We ran r2SCAN+rVV10 on La4P3Se in Cmmm and found that its volume is 27.7 Å³ per atom. Experimentally, ZrO2 (P21/c) has a volume of 11.74 Å³/atom (diffraction). We ran r2SCAN+U+rVV10 on ZrO2 in P-31m (no spin) and found that its volume is 12.6 Å³ per atom. When LuHfN2 in I41/amd is calculated with r2SCAN meta-GGA, the volume is 12.3 Å³ per atom. We ran r2SCAN meta-GGA on Sc3ZrN4 in Cmmm and found that its volume is 11.5 Å³ per atom. We ran r2SCAN meta-GGA on AgZnGaTe3 in Cm and found that its volume is 30.0 Å³ per atom. We ran r2SCANh on La12Ag3MgGe4S28 in P3 and found that its volume is 23.2 Å³ per atom. We ran r2SCAN meta-GGA on HfZr27Ti26C54 in P-1 and found that its volume is 11.7 Å³ per atom. When In23Se28 in Cm is calculated with r2SCAN+rVV10, the volume is 25.9 Å³ per atom.